Nd2 O2 Sb1 (I4/mmm)
functional: r2SCAN
formation energy: -2.85 eV per atom

calcite-type InBO3 (R-3c)
functional: HSE06
calculated least direct gap: 5.21 eV
calculated band gap with spin-orbit coupling: 4.71 eV
density: 5.50 g/cm³
energy above competing phases: -81 meV/atom
lab value: band gap = 5.4 eV (powder)